1. C6H22Br4N2Sn in P-1, triclinic, under an applied pressure of 2 GPa: RS-DDH calculated E_g (direct) 6.555 eV
2. PtMo2VS8 in P2/m, monoclinic: r²SCAN+rVV10 average volume per atom 18.2 Å^3/atom
3. In2NaAgTe4 in I-42m, tetragonal: SCAN (remark: doubtful: it includes the strain energy of another functional's geometry) ΔH_f -0.46 eV/atom
4. B2 RuTi: PET-OMat-S (machine-learned potential) bulk modulus K 206 GPa
5. NaGaSbH in P63mc: SevenNet-l3i5 (machine-learned potential) average volume per atom 22.5 Å^3/atom
6. Pd2Si (dipalladium silicide) in P-62m, hexagonal, +0.75% [11-20] uniaxial strain: HSE06 average volume per atom 14.0 Å^3/atom; vs experimental value: unstrained Pd2Si (P-62m): volume 13.94 Å³/atom (diffraction)
7. hexagonal Gd2O3 in P-3m1, +5.4% shear strain between [11-20] and [1-100]: HSE06 magnetization M 2.80 Bohr magnetons per atom
8. Sn3In3Au4Sb2 in R3m, rhombohedral: LDA (remark: doubtful: it includes the strain energy of another functional's geometry) ΔH_f -0.12 eV/atom
9. Y2Ni4In3 in P-3m1: PBEsol average DOS within approximately ±0.2 eV of the Fermi level 0.644 states/eV per atom
10. Al3P2As in P3m1, trigonal, under an applied pressure of 4 GPa: B3PW91 calculated E_g (direct) 3.738 eV
11. Ba2BiNbO6 in C2/m: WC (remark: doubtful) direction-averaged hole mass m_h (harmonic mean) 0.407 m_0
12. SeO2Cl2 in Fdd2, at 4 GPa: DD-RSH-CAM calculated E_g (direct) 5.443 eV
13. Al5RhZr in P4/mmm, tetragonal: HSEsol average DOS within approximately ±0.2 eV of the Fermi level 0.236 states/eV per atom
14. KBiF6 in R-3: SevenNet-l3i5 (machine-learned potential) (remark: without LO-TO splitting) highest phonon wavenumber at q = 0 (without LO–TO splitting) 512 cm-1
15. SrCaMg2Cu4 in P4/mmm: HSE06 calculated bandgap energy 0.00 eV
16. Al2TaZr3C2 in P-3m1, trigonal: vdW-DF2 average DOS within approximately ±0.4 eV of the Fermi level 0.426 states/eV per atom